Calculated properties

compound, space group, system, functional, remark, result, lab value
Cd4SeTe3, P4/mmm, -, LAK, -, DOS within ~0.2 eV of E_F 0.279 states/eV per atom, -
NiSi₂Ti, "P4/mmm, No. 123", -1.5% isotropic strain within the (110) plane, PBE, -, DOS within ~0.2 eV of E_F 0.462 states/eV per atom; average band velocity magnitude at E_F 4.152 10⁵ m/s, -
Os, P63/mmc, -, PBEsol, -, DOS within ~0.2 eV of E_F 0.570 states/eV per atom; average band velocity magnitude at E_F 8.018 10⁵ m/s, -
AgAu₂Pt, "F4̄3m, No. 216", -, PBE, -, DOS within ~0.2 eV of E_F 0.320 states/eV per atom; average band velocity magnitude at E_F 9.203 10⁵ m/s, -
ClOTi, "Pmmn, No. 59", -1.5% isotropic strain within the (001) plane, r2SCAN, -, DOS within ~0.2 eV of E_F 0.503 states/eV per atom, -
3R-NbS2, R3m, -, PBE, -, DOS within ~0.2 eV of E_F 0.863 states/eV per atom; average band velocity magnitude at E_F 2.474 10⁵ m/s, -
CuO₂Pb, "P4/nmm, No. 129", "+1.6% (001) biaxial strain, out-of-plane dimension fixed", LDA, -, DOS within ~0.2 eV of E_F 0.287 states/eV per atom; E_strain 6.751 meV/atom; mean in-plane stress (negative in compression) 4.394 GPa, -
CuPt, "R3̄m, No. 166", -, SCAN, -, DOS within ~0.2 eV of E_F 0.521 states/eV per atom; average band velocity magnitude at E_F 6.441 10⁵ m/s, -
AuPd₅Sn₂, "Amm2, No. 38", pressurized to 4 GPa, PBE, -, DOS within ~0.2 eV of E_F 0.360 states/eV per atom, -
CrB-type NiZr, -, pressurized to 10 GPa, PBEsol, -, DOS within ~0.2 eV of E_F 0.703 states/eV per atom; average band velocity magnitude at E_F 3.163 10⁵ m/s; T_m 1605 K, "NiZr (B33 (CrB type), Cmcm) at ambient pressure: melting point 1533 K"
beta-AlLi, -, +2% isotropic strain within the (111) plane, PBEsol, -, DOS within ~0.2 eV of E_F 0.181 states/eV per atom; average band velocity magnitude at E_F 5.653 10⁵ m/s; E_strain 4.439 meV/atom; mean in-plane stress (negative in compression) 2.401 GPa, -
InSe, "P6₃/mmc, No. 194", -, PBE+rVV10L, -, DOS within ~0.2 eV of E_F 0.355 states/eV per atom, -
CoO₂, -, "two-dimensional (2D) nanosheet, in-plane uniaxial ε = +3.2%, ⊥ shortest lattice translation", PBEsol, -, DOS within ~0.2 eV of E_F 0.715 states/eV per atom; degree of spin polarisation around E_F -75.77 %; maximum spin magnetic moment on a single atom 0.762 μ_B; E_strain 8.301 meV/atom; uniaxial stress as force per unit width (positive for tension) 3.852 N/m, -
Cl₂Ni, "Fm3̄m, No. 225", -, LDA (VWN), doubtful, DOS within ~0.2 eV of E_F 0.768 states/eV per atom; degree of spin polarisation around E_F -95.99 %, -
CoCuPt, "P3m1, No. 156", +0.8% isotropic strain within the (0001) plane, LAK, -, DOS within ~0.2 eV of E_F 0.668 states/eV per atom; average band velocity magnitude at E_F 4.563 10⁵ m/s; degree of spin polarisation around E_F -53.89 %; maximum spin magnetic moment on a single atom 2.162 μ_B, -
rock salt CTi, -, lattice parameters set to TiN values, AM05, -, DOS within ~0.2 eV of E_F 0.144 states/eV per atom; G_Hill 217.9 GPa; aggregate Young's modulus Y (VRH) 538.2 GPa; second-order elastic constant C11 717.2 GPa; second-order elastic constant C12 148.8 GPa; second-order elastic constant C44 182.3 GPa, "unstrained CTi (Fm-3m): Young's modulus 462 GPa (298 K), C12 113 GPa, C44 178 GPa (single crystal, 298 K); unstrained CTi (NaCl structure, Fm-3m): C11 500 GPa; unstrained CTi (cubic, Fm-3m): shear modulus 182 GPa (polycrystal, 293 K, isotropic average from single-crystal data)"
Ni2AuIn3, Cmmm, -1% uniaxial strain along [010], PBE, -, DOS within ~0.2 eV of E_F 0.513 states/eV per atom; E_strain 0.572 meV/atom; axial stress under uniaxial loading (tensile positive) -0.957 GPa, -
GaSbTe₃, "R3m, No. 160", -, r2SCAN+rVV10, -, DOS within ~0.2 eV of E_F 0.277 states/eV per atom, -
rock salt InP, "Fm3̄m, No. 225", -, PBE+SOC, -, DOS within ~0.2 eV of E_F 0.529 states/eV per atom; average band velocity magnitude at E_F 7.204 10⁵ m/s, -
B2 HfRu, -, -, r2SCAN, -, DOS within ~0.2 eV of E_F 0.176 states/eV per atom, -
NbN, Fm-3m, -, PBE, -, DOS within ~0.2 eV of E_F 0.457 states/eV per atom; average band velocity magnitude at E_F 8.642 10⁵ m/s, -
TiMoS2Se2, P3m1, +3% biaxial strain in the (0001) plane, LDA, doubtful, DOS within ~0.2 eV of E_F 0.269 states/eV per atom, -
Cu₅Fe₃, "P4mm, No. 99", -, PBEsol, -, DOS within ~0.2 eV of E_F 0.679 states/eV per atom; degree of spin polarisation around E_F -43.01 %; maximum spin magnetic moment on a single atom 2.464 μ_B, -
S₈SnTa, "P422, No. 89", -, MS2, -, DOS within ~0.2 eV of E_F 0.182 states/eV per atom, -